DFT results

* intermetallic Pt2Al3 (P-3m1, #164), pressure: 16 GPa: PBE unit-cell parameter a 4.115 Å, unit cell dimension c 5.098 Å, crystal density 10.46 g/cm3, average nearest-neighbor distance 2.457 Å, shortest bond length from Pt to its first coordination sphere 2.441 Å, maximum first-shell Pt–neighbour separation r_max 2.917 Å; vs experiment: Pt2Al3 (Ni2Al3 type, P-3m1) at ambient pressure: a = 4.208, c = 5.172 Å; Pt2Al3 (phase not stated) at ambient pressure: density 9.862 g/cm³ (phase stable below 1794 K, X-ray)
* layered LiCoO2 (R-3m), -1.5% biaxial strain in the (11-20) plane: PBE electron effective mass 1.60 mₑ
* Co3NiSi2 (Amm2): PBE calculated E_g 0.00 eV
* Al5Ga5C6As2 (P3m1, #156), +0.5% equibiaxial strain in (0001): PET-OMat-S (machine-learned potential) atomic volume 14.4 Å³/atom
* 4H-SiC (P63mc), started as P63mc: GFN1-xTB (tight binding) G_Hill 135.0 GPa, Young's modulus (Voigt–Reuss–Hill average) 331.7 GPa, second-order elastic constant C11 398.6 GPa, second-order elastic constant C12 124.5 GPa, second-order elastic constant C13 83.33 GPa; vs experiment: Young's modulus 480 GPa (4H, single crystal, 298 K, p-type layer, doubly-clamped beams, resonant beam frequency), C11 502 GPa (hexagonal (4H, 6H), single crystal, one value given for both 4H and 6H), C12 95 GPa (hexagonal (4H, 6H), single crystal, one value given for both 4H and 6H), C13 52 GPa (4H, 300 K); SiC (hexagonal (α)): shear modulus 192 GPa (ceramic, 293 K, high purity, hot-pressed powder)
* Al3P2As (Cc, #9): MACE-MPA-0+D3(BJ) (machine-learned potential) bulk modulus 99 GPa
* intermetallic MnFePtPd (P4mm, #99), constrained to the MnFePtNi lattice: PBEsol net spin moment 1.73 Bohr magnetons per atom
* tantalum tungsten sulfide (TaWS4) (P-6m2, #187): r2SCAN (remark: doubtful: it includes the strain energy of another functional's geometry) E_form -1.04 eV/atom
* Ba2CaPb3O9 (P-3m1): SCAN N(E) within ~0.4 eV of E_F 0.384 states/eV per atom
* indium aluminum oxide (InAlO3) (R3c, #161), constrained to the GaAlO3 lattice: PBEsol static dielectric constant 11.3
* yttrium ruthenium silicide (YRu2Si2) (I4/mmm, #139), pressure: 12 GPa: RPBE calculated E_g 0.00 eV
* rubidium trisulfide (Cmc21, #36): PET-MAD-S 1.6 (machine-learned potential) atomic volume 30.6 Å³/atom; vs experiment: volume 30.28 Å³/atom (diffraction)